{"formula": "monoclinic CuNiCoCrH4", "sg": "Cm, monoclinic", "xc": "DFT-r2SCAN", "formation energy from the elements [eV atom⁻¹]": 0.09}
{"formula": "trigonal Sn2BaS2", "sg": "P-3m1, trigonal", "case": "(10-11)-oriented surface", "xc": "r²SCAN+rVV10", "surface energy γ [J/m2]": 0.54}
{"formula": "LaNi2As2", "sg": "I4/mmm", "xc": "DFT-r2SCAN", "shear modulus G [GPa]": 41}
{"formula": "orthorhombic Y2Sr2O5", "sg": "Pnnm, orthorhombic", "xc": "DFT-r2SCAN", "net spin moment [μB per atom]": 0.00}
{"formula": "orthorhombic NiY2SiO6", "sg": "Pca21, orthorhombic", "xc": "r²SCAN+U", "maximum atomic magnetic moment μ_max [Bohr magnetons]": 1.65, "magnetisation μ0M [T]": 0.00, "ferromagnetic stabilization energy relative to the lowest competing magnetic order [meV per magnetic atom]": -10}
{"formula": "monoclinic GeAs2Se5", "sg": "P21, monoclinic", "xc": "r²SCAN+rVV10", "ρ [g/cm3]": 4.88, "E_compound − E_competing phases [meV atom⁻¹]": 21, "cohesive energy [eV atom⁻¹]": 3.14}
{"formula": "chalcopyrite CGSe", "sg": "I-42d, tetragonal", "measured": "band gap 1.67 eV (chalcopyrite, direct)", "xc": "an optimally tuned hybrid with spin-orbit coupling", "computed energy band gap [eV]": 1.44}
{"formula": "cubic BeCu2O4", "sg": "Fd-3m, cubic", "xc": "r²SCAN+U", "formation energy from the elements [eV atom⁻¹]": -1.18}
{"formula": "orthorhombic SnFeLaO5", "sg": "Pbam, orthorhombic", "xc": "r²SCAN+U+rVV10", "maximum atomic magnetic moment μ_max [Bohr magnetons]": 3.89, "magnetisation μ0M [T]": 0.00, "ferromagnetic stabilization energy relative to the lowest competing magnetic order [meV per magnetic atom]": -6}
{"formula": "orthorhombic HfGa2O5", "sg": "Pnnm, orthorhombic", "xc": "DFT-r2SCAN", "formation energy from the elements [eV atom⁻¹]": -2.63}
{"formula": "monoclinic Sn2ZrO4", "sg": "C2/m, monoclinic", "xc": "DFT-HSE06", "computed smallest direct gap [eV]": 2.52, "computed band gap including spin-orbit coupling [eV]": 2.17}
{"formula": "B2 rubidium chloride", "measured": "RbCl (Fm-3m): volume 35.63 Å³/atom (diffraction)", "xc": "r²SCAN+rVV10", "volume [Å^3/atom]": 29.3}
{"formula": "monoclinic Co6Mn4CrVB6", "sg": "Pm, monoclinic", "case": "(110)-oriented surface", "xc": "DFT-r2SCAN", "surface energy γ [J/m2]": 3.21}
{"formula": "cubic InPb3Se3Br", "sg": "Pm-3m, cubic", "case": "(111)-oriented surface", "xc": "r²SCAN+rVV10", "surface energy γ [J/m2]": 0.27}
{"formula": "tetragonal Ga2MoSi", "sg": "P4/mmm, tetragonal", "xc": "DFT-r2SCAN", "volume [Å^3/atom]": 14.9}
{"formula": "Cu3GaO3", "sg": "Amm2", "case": "no spin", "xc": "r²SCAN+U", "volume [Å^3/atom]": 10.5}
{"formula": "trigonal NbAg2O3", "sg": "P-3, trigonal", "xc": "DFT-r2SCAN", "formation energy from the elements [eV atom⁻¹]": -1.70}
{"formula": "monoclinic TiY2LaLiO7", "sg": "P21, monoclinic", "xc": "DFT-r2SCAN", "shear modulus G [GPa]": 62, "elastic modulus (E) [GPa]": 158}
{"formula": "rhombohedral RuCa3", "sg": "R-3m, rhombohedral", "xc": "DFT-r2SCAN", "electronic density of states at the Fermi level N(EF) [per eV per atom]": 0.60}
{"formula": "orthorhombic V3NaO5", "sg": "Cmcm, orthorhombic", "xc": "DFT-r2SCAN", "ρ [g/cm3]": 4.65, "E_compound − E_competing phases [meV atom⁻¹]": 24, "cohesive energy [eV atom⁻¹]": 5.77}
{"formula": "hexagonal Zn2Mn", "sg": "P6/mmm, hexagonal", "xc": "DFT-r2SCAN", "formation energy from the elements [eV atom⁻¹]": -0.11}
{"formula": "1T-vanadium(IV) selenide", "sg": "P-3m1, trigonal", "case": "scheme: MBD-FI, parts: layers", "xc": "HSE06 without dispersion (on r²SCAN+rVV10's structures)", "exfoliation energy (HSE06, no vdW correction) [meV/Å^2]": -3.1}
{"formula": "monoclinic Al2Mn5Si3", "sg": "P21, monoclinic", "xc": "DFT-r2SCAN", "volume [Å^3/atom]": 12.7}
{"formula": "monoclinic Ga5Ge2Bi", "sg": "C2/m, monoclinic", "xc": "DFT-r2SCAN", "volume [Å^3/atom]": 25.9}